{"compound": "Al4 Co2 Cu1 Ni1", "space_group": "#25", "system": "substitutional Ir impurity at the Co site (Ir_Co) (site 1 of 2), site fraction 1/8", "method": "SG4", "DOS near EF (about ±0.4 eV) [states/eV per atom]": 0.406}
{"compound": "Ag2 Ba5 Sn1", "space_group": "#69", "system": "neutral Ba vacancy (V_Ba) (site 1 of 3), periodic cell with 32 atoms", "method": "GGA-PBEsol", "DOS near EF (about ±0.4 eV) [states/eV per atom]": 0.931}
{"compound": "Sc3TaCo4", "space_group": "P4/mmm", "method": "r2SCAN meta-GGA", "DOS near EF (about ±0.4 eV) [states/eV per atom]": 0.434, "spin polarization near EF [%]": 55.04, "largest atomic spin magnetic moment [μ_B]": 1.269}
{"compound": "Au1 P8 Pd3", "space_group": "#148", "method": "vdW-DF-C09", "DOS near EF (about ±0.4 eV) [states/eV per atom]": 0.351}
{"compound": "Ag1 W3", "space_group": "#221", "method": "HSE06 hybrid DFT", "DOS near EF (about ±0.4 eV) [states/eV per atom]": 0.439}
{"compound": "Co2 Cu1 Ru1", "space_group": "#119", "system": "neutral Cu vacancy (V_Cu), periodic cell with 36 atoms", "method": "r2SCAN meta-GGA", "DOS near EF (about ±0.4 eV) [states/eV per atom]": 0.596, "spin polarization near EF [%]": -31.74, "net spin magnetisation per cell [μ_B]": 50.85, "largest atomic spin magnetic moment [μ_B]": 2.115}
{"compound": "Ag4 In1 Sr2 Zn3", "space_group": "#115", "method": "r2SCAN+SOC", "DOS near EF (about ±0.4 eV) [states/eV per atom]": 0.449}
{"compound": "La2 Mn1 Pt9", "space_group": "#123", "system": "neutral Pt vacancy (V_Pt) (site 2 of 4), periodic cell with 24 atoms", "method": "r2SCAN meta-GGA", "DOS near EF (about ±0.4 eV) [states/eV per atom]": 0.604, "spin polarization near EF [%]": 3.78, "net spin magnetisation per cell [μ_B]": 9.734, "largest atomic spin magnetic moment [μ_B]": 4.140}
{"compound": "Mg2 O4 V1", "space_group": "#227", "method": "HSE06 hybrid DFT", "DOS near EF (about ±0.4 eV) [states/eV per atom]": 0.000, "largest atomic spin magnetic moment [μ_B]": 0.815}
{"compound": "Ge2 Mo1 V2", "space_group": "#127", "method": "r2SCAN meta-GGA", "DOS near EF (about ±0.4 eV) [states/eV per atom]": 0.832, "arithmetic mean of the Voigt and Reuss shear moduli [GPa]": 95.02, "Young's modulus E in the Hill approximation [GPa]": 244.7, "elastic constant C11 [GPa]": 319.9, "elastic constant C12 [GPa]": 182.3, "elastic constant C13 [GPa]": 123.4}
{"compound": "Y8Sb3Te4", "space_group": "C2/m", "method": "r2SCAN+SOC", "DOS near EF (about ±0.4 eV) [states/eV per atom]": 0.464}
{"compound": "Al3 Co1 Ir2", "space_group": "#123", "system": "neutral Co-on-Ir antisite defect (Co_Ir), periodic cell with 24 atoms", "method": "BLYP", "DOS near EF (about ±0.4 eV) [states/eV per atom]": 0.320, "spin polarization near EF [%]": 9.39, "net spin magnetisation per cell [μ_B]": 1.212, "largest atomic spin magnetic moment [μ_B]": 0.346}
{"compound": "NbW3", "space_group": "P42/mmc", "system": "Sn substituting for Nb, 1 in 8", "method": "GGA-PBEsol", "DOS near EF (about ±0.4 eV) [states/eV per atom]": 0.590}
{"compound": "Fe6 Ge6 Mg1", "space_group": "#191", "method": "GGA-PBEsol", "DOS near EF (about ±0.4 eV) [states/eV per atom]": 0.815, "spin polarization near EF [%]": -51.21, "largest atomic spin magnetic moment [μ_B]": 1.300, "experiment": "ordered moment 1.59 μB (for Fe, powder neutron diffraction)"}
{"compound": "ordered Zr0.5Ti0.5Te2", "space_group": "#10", "system": "substitutional Cu impurity at the Ti site (Cu_Ti), site fraction 1/4", "method": "r2SCAN+D3(BJ)", "DOS near EF (about ±0.4 eV) [states/eV per atom]": 0.424}
{"compound": "Au1 Rh3 Y2", "space_group": "#166", "system": "substitutional Cd impurity at the Au site (Cd_Au), site fraction 1/4", "method": "HISS", "DOS near EF (about ±0.4 eV) [states/eV per atom]": 0.575}
{"compound": "Ca4HfNb3N8", "space_group": "R-3m", "system": "neutral Nb-on-Ca antisite (site 1 of 2), 32-atom cell", "method": "r2SCAN meta-GGA", "DOS near EF (about ±0.4 eV) [states/eV per atom]": 0.324}
{"compound": "C1 N1 Ta4", "space_group": "#12", "system": "neutral H interstitial (H_i), periodic cell with 36 atoms", "method": "r2SCAN meta-GGA", "DOS near EF (about ±0.4 eV) [states/eV per atom]": 0.361}
{"compound": "C2 Mg1 Zr3", "space_group": "#194", "system": "substitutional N impurity at the C site (N_C), site fraction 1/12", "method": "HSE06 hybrid DFT", "DOS near EF (about ±0.4 eV) [states/eV per atom]": 0.398}
{"compound": "Au1 La3 Ni8", "space_group": "#8", "method": "r2SCAN+SOC", "DOS near EF (about ±0.4 eV) [states/eV per atom]": 0.625}
{"compound": "NdIrSi3", "space_group": "I4mm", "system": "neutral Nd vacancy, 25-atom cell", "method": "GGA-PBEsol", "DOS near EF (about ±0.4 eV) [states/eV per atom]": 1.161, "spin polarization near EF [%]": 69.98, "net spin magnetisation per cell [μ_B]": 12.87, "largest atomic spin magnetic moment [μ_B]": 3.136}
{"compound": "V3Mo3Sn2", "space_group": "R32", "method": "mBEEF", "DOS near EF (about ±0.4 eV) [states/eV per atom]": 0.563}
{"compound": "Ga1 Ti3", "space_group": "#223", "system": "neutral Ti-on-Ga antisite defect (Ti_Ga), periodic cell with 32 atoms", "method": "TASK", "DOS near EF (about ±0.4 eV) [states/eV per atom]": 1.073}
{"compound": "Ge2 Mo3 Si1 Ti3", "space_group": "#157", "system": "neutral Mo vacancy (V_Mo), periodic cell with 27 atoms", "method": "HISS", "DOS near EF (about ±0.4 eV) [states/eV per atom]": 0.426}
{"compound": "MAX-phase Ti2GaC", "method": "MS1", "DOS near EF (about ±0.4 eV) [states/eV per atom]": 0.357}
{"compound": "Ga1 Pt1 Si1", "space_group": "#216", "system": "substitutional Pb impurity at the Si site (Pb_Si), site fraction 1/8", "method": "r2SCAN meta-GGA", "DOS near EF (about ±0.4 eV) [states/eV per atom]": 0.298}
{"compound": "Mo2 Nb1 P4 Ta1", "space_group": "#156", "system": "neutral Nb self-interstitial (Nb_i), periodic cell with 48 atoms", "method": "vdW-DF2", "remark": "doubtful: a label or description may not fit the structure that was computed", "DOS near EF (about ±0.4 eV) [states/eV per atom]": 0.457}
{"compound": "Zr3O", "space_group": "P6322", "method": "AM05", "DOS near EF (about ±0.4 eV) [states/eV per atom]": 0.709}
{"compound": "Co1 In5 La1", "space_group": "#123", "system": "neutral In-on-Co antisite defect (In_Co), periodic cell with 28 atoms", "method": "OFR2", "DOS near EF (about ±0.4 eV) [states/eV per atom]": 0.481}
{"compound": "Rh2Al5", "space_group": "P63/mmc", "method": "GGA-PBEsol", "DOS near EF (about ±0.4 eV) [states/eV per atom]": 0.175}
{"compound": "Bi3 Ga2 In1", "space_group": "#10", "method": "GGA-PBEsol", "DOS near EF (about ±0.4 eV) [states/eV per atom]": 0.464, "ΔH_mix relative to InBi (P4/mmm) and GaBi (P4/mmm) [meV atom⁻¹]": 5.608}
{"compound": "In3GeO6", "space_group": "Cmc21", "system": "neutral O vacancy (site 1 of 4), 40-atom cell", "method": "GGA-PBEsol", "DOS near EF (about ±0.4 eV) [states/eV per atom]": 0.076}